Simulation summary

Zn5HgS3Te3 (P3m1) by r²SCAN => ρ 5.552 g/cm3, mean nearest-neighbor separation 2.469 angstrom, unit-cell parameter a 4.132 angstrom, length of lattice vector c 20.36 angstrom, ⟨dNN⟩ (Zn site, 4-fold coordination) 2.534 angstrom
Ga3AlP4 (P3m1) by r²SCAN => ρ 3.680 g/cm3, mean nearest-neighbor separation 2.360 angstrom, unit-cell parameter a 3.846 angstrom, length of lattice vector c 12.68 angstrom, ⟨dNN⟩ (P site, 4-fold coordination) 2.363 angstrom
Co3S4 (Fd-3m), -1% biaxial strain in the (001) plane by PBE => ρ 5.110 g/cm3, mean nearest-neighbor separation 2.156 angstrom, smallest first-neighbour distance of sulfur 2.119 angstrom, distance from S to its farthest first-shell neighbor 2.257 angstrom, strain component in the direction normal to (001) 0.978 %; vs lab value: unstrained Co3S4 (linnaeite, Fd-3m): density = 4.8 g/cm³
HfVO4 (P-4m2) by PBE => ρ 7.800 g/cm3, mean nearest-neighbor separation 1.981 angstrom, unit-cell parameter a 3.476 angstrom, length of lattice vector c 5.169 angstrom, ⟨dNN⟩ (V site, 4-fold coordination) 1.952 angstrom
pyrochlore Y2Mn2O7, -0.75% uniaxial deformation along [001] by PBEsol => ρ 5.564 g/cm3, mean nearest-neighbor separation 1.965 angstrom, smallest first-neighbour distance of oxygen 1.901 angstrom, distance from O to its farthest first-shell neighbor 2.132 angstrom, ⟨ε⊥⟩ 0.218 %
ordered Ta0.25Nb0.75 (Fm-3m), -1% (001) biaxial strain by PBEsol => ρ 10.99 g/cm3, mean nearest-neighbor separation 2.826 angstrom, smallest first-neighbour distance of niobium 2.826 angstrom, distance from Nb to its farthest first-shell neighbor 2.826 angstrom, strain component in the direction normal to (001) 1.095 %
YCuAl (P-62m) by PBEsol => ρ 5.355 g/cm3, mean nearest-neighbor separation 2.713 angstrom, unit-cell parameter a 6.985 angstrom, length of lattice vector c 3.951 angstrom, average distance from the Cu site to its first coordination shell 2.768 angstrom; vs lab value: a = 7.046, c = 4.038 Å (hexagonal ZrNiAl type, 300 K, powder XRD)
bismuth niobate (P-1) by PBEsol => ρ 7.511 g/cm3, mean nearest-neighbor separation 1.982 angstrom, unit-cell parameter a 5.518 angstrom, b 7.638 angstrom, length of lattice vector c 7.851 angstrom, minimum Bi–neighbor distance d_min 2.197 angstrom; vs lab value: a = 7.61, b = 5.536, c = 7.919 Å (powder X-ray diffraction, on the paper's own axes); BiNbO4 (phase not stated): density = 7.297 g/cm³ (from XRD lattice parameters)
Au2AgGe (Amm2) by r²SCAN => ρ 13.48 g/cm3, mean nearest-neighbor separation 2.851 angstrom, unit-cell parameter a 4.738 angstrom, b 5.769 angstrom, length of lattice vector c 10.36 angstrom, ⟨dNN⟩ (Ge site, 12-fold coordination) 2.926 angstrom
B2 MgAg (Pm-3m), +1.5% uniaxial deformation along [110] by PBE => ρ 5.888 g/cm3, mean nearest-neighbor separation 2.883 angstrom, smallest first-neighbour distance of magnesium 2.883 angstrom, distance from Mg to its farthest first-shell neighbor 2.904 angstrom, ⟨ε⊥⟩ -0.442 %; vs lab value: unstrained MgAg (Pm-3m): density = 6.042 g/cm³ (single crystal, 298 K)
TlGaSeTe (Fmmm) by PBEsol => ρ 7.255 g/cm3, mean nearest-neighbor separation 2.715 angstrom, unit-cell parameter a 6.598 angstrom, b 11.38 angstrom, length of lattice vector c 11.72 angstrom, ⟨dNN⟩ (Tl site, 10-fold coordination) 3.426 angstrom
In2AsSb (P-4m2) by PBEsol => ρ 5.639 g/cm3, mean nearest-neighbor separation 2.703 angstrom, unit-cell parameter a 4.462 angstrom, length of lattice vector c 6.305 angstrom, ⟨dNN⟩ (In site, 4-fold coordination) 2.733 angstrom
TaRePb2Si2 (C2/m) by PBEsol => ρ 13.12 g/cm3, mean nearest-neighbor separation 2.789 angstrom, unit-cell parameter a 9.338 angstrom, b 3.473 angstrom, length of lattice vector c 6.984 angstrom, cell angle beta (conventional cell) 110.5 degrees
In8NAs4Sb3 (P3m1) by PBEsol => ρ 5.754 g/cm3, mean nearest-neighbor separation 2.596 angstrom, unit-cell parameter a 4.316 angstrom, length of lattice vector c 28.59 angstrom, average distance from the In site to its first coordination shell 2.651 angstrom
Cu2InAlO4 (P-3m1) by PBE => ρ 5.653 g/cm3, mean nearest-neighbor separation 1.920 angstrom, unit-cell parameter a 3.111 angstrom, length of lattice vector c 11.67 angstrom, ⟨dNN⟩ (In site, 6-fold coordination) 2.156 angstrom
MgGe2HfO5 (P3m1) by rVV10 => ρ 5.150 g/cm3, mean nearest-neighbor separation 2.048 angstrom, unit-cell parameter a 3.252 angstrom, length of lattice vector c 15.07 angstrom, ⟨dNN⟩ (Hf site, 6-fold coordination) 2.118 angstrom
vanadium dioxide (Imma) by PBE => ρ 2.865 g/cm3, mean nearest-neighbor separation 1.802 angstrom, unit-cell parameter a 3.849 angstrom, b 5.932 angstrom, length of lattice vector c 8.422 angstrom, minimum V–neighbor distance d_min 1.769 angstrom; vs lab value: VO2 (P21/c): density = 4.65 g/cm³
zinc-blende SrO (F-43m) by LDA => ρ 4.149 g/cm3, mean nearest-neighbor separation 2.379 angstrom, unit-cell parameter a 5.494 angstrom, minimum Sr–neighbor distance d_min 2.379 angstrom; vs lab value: SrO (Fm-3m): density = 5.04 g/cm³
Na2Zr3Cl8 (R3m) by r²SCAN => ρ 3.259 g/cm3, mean nearest-neighbor separation 2.635 angstrom, unit-cell parameter a 7.159 angstrom, length of lattice vector c 20.78 angstrom, ⟨dNN⟩ (Zr site, 8-fold coordination) 2.725 angstrom
CaFCl (F-43m) by LDA => ρ 2.879 g/cm3, mean nearest-neighbor separation 2.606 angstrom, unit-cell parameter a 6.019 angstrom, ⟨dNN⟩ (Ca site, 8-fold coordination) 2.606 angstrom
RuWN2 (R-3m) by PBEsol => ρ 13.32 g/cm3, mean nearest-neighbor separation 2.142 angstrom, unit-cell parameter a 3.181 angstrom, length of lattice vector c 13.36 angstrom, ⟨dNN⟩ (Ru site, 6-fold coordination) 2.137 angstrom
strontium nitride chloride (R-3m) by PBE => ρ 3.958 g/cm3, mean nearest-neighbor separation 2.763 angstrom, unit-cell parameter a 3.913 angstrom, length of lattice vector c 21.33 angstrom, ⟨dNN⟩ (Cl site, 6-fold coordination) 3.156 angstrom; vs lab value: a = 3.889, c = 20.898 Å (powder diffraction)
InLiS (P4/mmm) by PBE => ρ 3.814 g/cm3, mean nearest-neighbor separation 2.559 angstrom, unit-cell parameter a 3.551 angstrom, length of lattice vector c 5.309 angstrom, ⟨dNN⟩ (S site, 6-fold coordination) 2.559 angstrom
TiSnS4 (Cmmm) by PBEsol => ρ 3.888 g/cm3, mean nearest-neighbor separation 2.424 angstrom, unit-cell parameter a 8.273 angstrom, b 8.379 angstrom, length of lattice vector c 3.633 angstrom, ⟨dNN⟩ (Ti site, 6-fold coordination) 2.409 angstrom